Crystal	Symmetry	Theory	Volume [Å³ per atom]	lab value
In2Te3	No. 44	r2SCAN+rVV10	36.0	In2Te3 (F-43m): volume = 35.18 Å³/atom (diffraction)
CaIr2GaSi	No. 107	DFT (r2SCAN)	17.4	-
Sc2Sn2O7	No. 14	DFT (r2SCAN)	13.8	-
TaV2C	No. 164	DFT (r2SCAN)	12.8	-
Ba3As4	No. 43	r2SCAN+rVV10	32.7	-
Zr3Zn3O	No. 227	DFT (r2SCAN)	15.8	-
KNaGdTaO5	P4/nmm	DFT (r2SCAN)	14.7	-
HfNb2C	No. 65	DFT (r2SCAN)	16.1	-
Ca3Cu2O5	No. 71	r2SCAN+U	12.1	-
monteponite (CdO)	-	DFT (r2SCAN)	13.0	volume = 12.94 Å³/atom (diffraction)
ZnFeF4	Cmmm	r2SCAN+U	11.9	-
KNi2Se2	No. 139	revTPSS	19.7	volume = 20.49 Å³/atom (diffraction)
Rb3Pd4F12	No. 229	DFT (r2SCAN)	15.9	-
Mg2Ga2Se4S	No. 164	vdW-DF3-opt2	22.8	-
NbI2Br2	No. 71	HSE06+D3	30.8	-
Zn2TiO4	No. 12	DFT (r2SCAN)	11.2	Zn2TiO4 (P4322): volume = 10.81 Å³/atom (diffraction)
Ho3GeSe2	No. 71	DFT (r2SCAN)	23.9	-
YSiB	P-6m2	DFT (r2SCAN)	15.1	-
NbMoC	No. 43	r2SCAN+rVV10	13.1	-
Na2ZnSiTe4	No. 82	DFT (r2SCAN)	32.8	-
Cu8Ge	No. 139	DFT (r2SCAN)	11.8	-
LaMgGaO4	No. 62	DFT (r2SCAN)	13.8	-
PdSbSe	P213	DFT (r2SCAN)	21.7	volume = 21.02 Å³/atom (diffraction)
CdIn2S4	No. 164	HSE06+D3	23.7	CdIn2S4 (Fd-3m): volume = 22.48 Å³/atom (diffraction)